Cd2AgZn (Fm-3m)
functional: DFT (PBE)
remark: without LO-TO splitting
highest optical phonon frequency at Γ: 119 cm^-1

WO3 (tungsten trioxide) (Pm-3m)
functional: DFT (PBE)
unit-cell parameter a: 3.827 Å
mass density: 6.866 g/cm³
average nearest-neighbor distance: 1.914 Å
experimental value: a = 3.772 Å (powder); WO3 (P21/c): density = 7.16 g/cm³ (specific gravity)

CdPbS2 (P3m1), pressurized to 1 GPa
functional: GLLB-SC
effective mass of electrons: 0.46 m0

m-hafnium oxide, -1% biaxial strain parallel to (100)
functional: DFT (PBE)
remark: doubtful
hole effective mass m_h* harmonically averaged over directions: 2.385 m0

KBO2 (potassium metaborate) (Fd-3m)
functional: PET-OMat-S (machine-learned potential)
average volume per atom: 10.4 A^3/atom
experimental value: KBO2 (R-3c): volume = 14.37 Å³/atom (diffraction)

GeSi3TiV (C2)
functional: DFT (PBE)
average DOS within approximately ±0.2 eV of the Fermi level: 0.345 states/eV per atom

Al5GaP6 (P31m), -1.6% biaxial strain parallel to (0001)
functional: PET-MAD-S 1.6 (machine-learned potential)
strain-induced change in total energy: 6.472 meV per atom
direction-averaged in-plane stress σ_ip (positive for tension): -3.221 GPa

Hf2O8TiZr (C222)
functional: rev-vdW-DF2
remark: doubtful
hole effective mass m_h* harmonically averaged over directions: 2.579 m0

SiSn (F-43m)
functional: PET-OMat-S (machine-learned potential)
remark: without LO-TO splitting
highest optical phonon frequency at Γ: 336 cm^-1

CaNa2O4Zr (P-1)
functional: DFT (PBEsol)
average volume per atom: 12.9 A^3/atom

AlGa2N12Sc8Y (C2/m)
functional: DFT (PBEsol)
calculated band gap: 0.26 eV

cubic perovskite lead metagermanate
functional: DFT (PBEsol)
remark: doubtful
min. optical phonon freq. at Γ (imag. as negative): 48.28 cm^-1

AuMn2O4V (Pmmm)
functional: DFT (LDA)
average volume per atom: 10.8 A^3/atom

Au9Ag2CuIn3 (P3m1)
functional: MACE-MPA-0 (machine-learned potential)
average volume per atom: 21.0 A^3/atom

AlGa2InO6 (Cm), +1.5% biaxial strain parallel to (100)
functional: PBE0@PBE
calculated direct gap E_g,dir: 4.457 eV

Cu2Mn3PtSb3 (P3m1)
functional: PET-OMat-S (machine-learned potential)
VRH shear modulus G: 30.56 GPa
polycrystalline Young's modulus (Hill): 81.34 GPa
C11: 127.0 GPa
C12: 61.64 GPa
C13: 52.75 GPa
C33: 133.4 GPa

LuO8Ta2Y (C2)
functional: DFT (PBEsol)
average volume per atom: 11.9 A^3/atom

WMoC2 (Pmm2), -0.8% uniaxial strain along [010]
functional: DFT (r2SCAN)
maximum first-shell bond length around tungsten: 2.193 Å
mean transverse normal strain: 0.178 %

Ag2Sc (I4/mmm)
functional: PET-OMat-S (machine-learned potential)
average volume per atom: 19.0 A^3/atom

HfO6Sn2Ti (Amm2), +2.4% uniaxial deformation along [001], cell otherwise fixed
functional: DFT (PBEsol)
hole effective mass m_h* harmonically averaged over directions: 0.509 m0
strain-induced change in total energy: 2.930 meV per atom
σ_uniaxial (tensile > 0): 3.267 GPa

gamma-titanium aluminide, at the lattice parameters of TiGa
functional: WC
Debye temperature Θ_D from the average sound velocity: 572.9 K

HgO2Sr (Pnma)
functional: PET-OMat-S (machine-learned potential)
average volume per atom: 16.5 A^3/atom
experimental value: HgO2Sr (P3221): volume = 20.14 Å³/atom (diffraction)

Sb2Te3 (antimony telluride), nanosheet
functional: PBE+D3(BJ)
ionization potential (IP): 4.77 eV

Ge4NiPd3 (Pm), +2.4% biaxial strain parallel to (001)
functional: DFT (PBEsol)
maximum first-shell bond length around palladium: 2.999 Å
strain along the (001) plane normal: -2.741 %

zinc-blende TiC (F-43m)
functional: optB88-vdW
B_0: 167 GPa
experimental value: TiC (NaCl structure, Fm-3m): bulk modulus = 242.2 GPa (from elastic constants)

BCaFeO4 (Ccc2)
functional: PBE+U
average volume per atom: 14.1 A^3/atom

IrMn (Pm-3m), on the lattice of IrAl
functional: DFT (PBEsol)
average nearest-neighbor distance: 2.592 Å
⟨d⟩ from the Mn site to its 8 NNs: 2.592 Å

AuCl (gold(I) chloride) (P63mc)
functional: PET-MAD-S 1.6+D3(BJ) (machine-learned potential)
remark: without LO-TO splitting
highest optical phonon frequency at Γ: 303 cm^-1

Pb2HfSnO6 (P4/mmm)
functional: HSE06@PBE
calculated direct gap E_g,dir: 3.587 eV

C2HfSi (P-4m2)
functional: DFT (PBEsol)
remark: without LO-TO splitting
highest optical phonon frequency at Γ: 747 cm^-1

As4OsRu (P2/m), +1.5% strain applied along the [001] axis
functional: PET-MAD-S 1.6 (machine-learned potential)
remark: without LO-TO splitting
highest optical phonon frequency at Γ: 309 cm^-1

Hf2S2Se4Zr, nanosheet, in-plane uniaxial ε = +1.5%, ⊥ shortest lattice translation
functional: r2SCAN+rVV10
remark: doubtful
ionization potential (IP): 6.13 eV